According to r2SCAN, SrSn4O9 (P321) has a mean atomic volume of 15.5 Å3/atom.
According to r2SCAN+rVV10, LiSrIn4 (Immm) has a mean atomic volume of 26.7 Å3/atom.
At the r2SCAN level, Zn2GaVN4 (I-4) shows a mean atomic volume of 11.4 Å3/atom.
According to r2SCAN+rVV10, kesterite-type Cu2ZnSiTe4 has a mean atomic volume of 26.2 Å3/atom.
At the r2SCAN level, CaLaGa3OS6 (Cmm2) shows a mean atomic volume of 21.9 Å3/atom.
At the r2SCAN+rVV10 level, (H3O)MgZr2(HSO4)(SO4)5·3H2O (P1) shows a mean atomic volume of 11.1 Å3/atom.
According to r2SCAN, La3MoSi6O18 (P3) has a mean atomic volume of 13.9 Å3/atom.
According to r2SCAN, Ag5Se3 (P-1) has a mean atomic volume of 21.6 Å3/atom.
At the r2SCAN level, CdInF5 (C2/c) shows a mean atomic volume of 15.7 Å3/atom.
According to r2SCAN+rVV10, HgCd3Te4 (P-43m) has a mean atomic volume of 34.6 Å3/atom.
According to r2SCAN+rVV10, cubic GeTe has a mean atomic volume of 26.3 Å3/atom. In the lab, GeTe (Fm-3m) shows a volume of 26.81 Å³/atom (diffraction).
At the r2SCAN level, Nd2PtSi2 (C2/m) shows a mean atomic volume of 22.6 Å3/atom.
According to r2SCAN, Ni3RhSi8 (Pm-3m) has a mean atomic volume of 13.5 Å3/atom.
At the r2SCAN+rVV10 level, ScAl2B6 (P6/mmm) shows a mean atomic volume of 8.9 Å3/atom.
At the r2SCAN level, Na4USe5 (I4/m) shows a mean atomic volume of 25.2 Å3/atom.
At the r2SCAN+rVV10 level, Al2SbP (I-42d) shows a mean atomic volume of 24.4 Å3/atom.
At the r2SCAN level, V3Zn2N (P4132) shows a mean atomic volume of 11.6 Å3/atom.
At the HSE06 level, chalcopyrite ZnSiP2 (I-42d) shows a mean atomic volume of 19.1 Å3/atom.
According to r2SCANh, LiCr(CO3)2 (R-3) has a mean atomic volume of 9.0 Å3/atom.
At the HSE06+D3 level, Tl2NbOF5 (I4mm) shows a mean atomic volume of 20.9 Å3/atom.
At the r2SCAN+rVV10 level, Tl2MoI6 (R-3) shows a mean atomic volume of 37.6 Å3/atom.
At the r2SCAN level, Sr2PoO (R-3m) shows a mean atomic volume of 27.1 Å3/atom.
According to r2SCAN, InB3O6 (Ibam) has a mean atomic volume of 9.2 Å3/atom.
At the r2SCAN level, Ca3Ni4Ge4 (Immm) shows a mean atomic volume of 16.9 Å3/atom.